Simulation summary

DFT-PBEsol run on rhombohedral Pt3Mn4 in R3, no. 146 (remark: not the ground state) finished: polycrystalline transverse sound velocity = 2.153 km s⁻¹, elastic-constant Debye temperature TD = 296.6 K
rVV10 run on 1T-NbSe2, +2.4% uniaxial deformation along [1-100] finished: DOS near EF (about ±0.2 eV) = 0.673 states/eV per atom, ⟨vF⟩ = 4.066 10⁵ m/s, strain-induced change in total energy = 4.107 meV atom⁻¹, uniaxial normal stress (compression negative) = 2.375 GPa
DFT-r2SCAN run on Ga3B3P2Sb4 in Cm (remark: doubtful: the gap is so narrow that the bands may be inverted) finished: electron band mass = 0.27 m_e
SevenNet-l3i5 (machine-learned potential) run on rhombohedral Cr2Se3 in R-3, no. 148 finished: volume per atom = 20.6 A^3/atom; vs expt.: volume = 19.49 Å³/atom (diffraction)